DFT results

| Crystal | Symmetry | System | Functional | Remark | Result | experiment |
|---|---|---|---|---|---|---|
| orthorhombic Zn4SSe2Te | Cmmm, no. 65 | - | SevenNet-l3i5 (machine-learned potential) | - | K0 69 GPa | - |
| Sr2AgO2Br | R-3m | - | r2SCAN | - | enthalpy of formation -2.24 eV per atom | - |
| In4PSb3 | R3m | -4.5% biaxial strain in the (0001) plane, other dimensions held | optB86b-vdW | - | electronic DOS in a window of about ±0.2 eV centered on the Fermi energy 0.045 states/eV per atom | - |
| HfTiZrPd | P4mm | - | HISS+SOC | - | electronic DOS in a window of about ±0.2 eV centered on the Fermi energy 0.712 states/eV per atom; Fermi-surface average of vF 3.406 10⁵ m/s | - |
| tetragonal RbK2ReO4 | I-4, no. 82 | pressurized to 10 GPa | G0W0+BSE | - | binding energy Eb of the lowest-energy direct exciton 2.551 eV; lowest optically allowed excitonic transition energy 3.601 eV | - |
| tetragonal ScZn2Ga | P4/mmm, no. 123 | - | PBEsol | - | lowest ω_opt(Γ) (< 0 if imaginary) 116.2 cm⁻¹; phonon resistivity ρph perpendicular to c at room temperature 16.34 μΩ cm; phonon-limited electrical resistivity ρc at room temperature 15.27 μΩ cm; λep 0.491; electronic mean free path ℓ at room temperature 6.151 nm | - |
| HfSnS2Se2 | Cm | - | vdW-DF-cx | - | electronic DOS in a window of about ±0.4 eV centered on the Fermi energy 0.237 states/eV per atom | - |
| Mg4STe3 | P3m1 | - | HSE06 | - | enthalpy of formation -1.12 eV per atom | - |
| orthorhombic Ca3Ag2 | Immm, no. 71 | - | PBEsol | - | K0 34 GPa | - |
| tetragonal ordered GaAs0.8Sb0.2 | I-4m2, no. 119 | - | optB86b-vdW | doubtful: it includes the strain energy of another functional's geometry | enthalpy of formation -0.25 eV per atom | - |
| VTl2F4 | I4/mmm | - | HSE06 | doubtful | computed energy gap 1.20 eV | - |
| monoclinic In2C3N6 | C2/m, no. 12 | uniaxial strain ∥ [100]: -1.5% | B3LYP | - | computed min. direct gap 3.302 eV | - |
| CuGaSeTe | I212121 | +2.4% biaxial strain in the (100) plane, other dimensions held | PBEsol0 | - | computed min. direct gap 1.480 eV | CuGaSeTe (I-42d): band gap = 1.4 eV (film, optical transmittance and reflectance) |
| trigonal Mg3Hg2ZnS6 | P3m1, no. 156 | - | HSE06 | - | computed energy gap 1.63 eV | - |
| orthorhombic SnCSi6 | Pmm2, no. 25 | - | HSE06 | - | computed energy gap 0.00 eV | - |
| rhombohedral TlNiF6 | R-3, no. 148 | - | PBEsol | - | lowest ω_opt(Γ) (< 0 if imaginary) -118.1 cm⁻¹ | - |
| monoclinic KNa2POS3 | Cm, no. 8 | - | r2SCAN | - | low-frequency dielectric constant 7.1 | - |
| triclinic Ag2Zn2AlGaTe6 | P1, no. 1 | pressurized to 1.5 GPa | r2SCAN | - | computed energy gap 0.77 eV | - |
| orthorhombic CsKAuSb | Ama2, no. 40 | - | r2SCAN | - | low-frequency dielectric constant 12.0 | - |
| rhombohedral Ba2SrLu4O9 | R3, no. 146 | - | PBEsol+D3(BJ) | - | mean atomic volume 15.3 Å³ per atom | - |
| LiZrRuBi | F-43m | - | LDA | - | enthalpy of formation -0.44 eV per atom | - |
| orthorhombic Hf2TaNbC4 | Cmmm, no. 65 | - | PBEsol | - | mean atomic volume 11.5 Å³ per atom | - |
| monoclinic ZnAl2Se2S2 | P2, no. 3 | - | PBEsol | - | low-frequency dielectric constant 9.0 | - |
| monoclinic KC2N2Br | C2/m, no. 12 | - | r2SCAN | - | average ε∞ 2.385; long-wavelength index of refraction (isotropic average) 1.544 | - |